Simulation summary

Compound, Symmetry, System, Functional, Remark, Volume [Å³ per atom], measured
CsBiSeS, Cm, -, r2SCAN, -, 33, -
La5Ag, P4/mmm, +2% biaxial strain in the (110) plane, HSE06, -, 36, -
PdCuBiO, P4/nmm, -, MS-PBEl, -, 19, -
aluminum chloride (AlCl3), R-3c, -, LDA, -, 19, AlCl3 (C2/m): volume 22.09 Å³/atom (diffraction)
indium selenide (InSe), Pnnm, -, r2SCAN, -, 28, -
Sn5SSe3Te, R3m, uniaxially strained by -0.75% along [0001], LDA, -, 26, -
Cu2VTeS3, Cm, under biaxial strain of -0.75% in the (001) plane, r2SCAN+D3(BJ), -, 22, -
magnetite (Fe3O4), Fd-3m, +3% uniaxial strain along [001], PBEsol, doubtful, 9, "unstrained Fe3O4 (Fd-3m): volume 10.57 Å³/atom (293 K, diffraction)"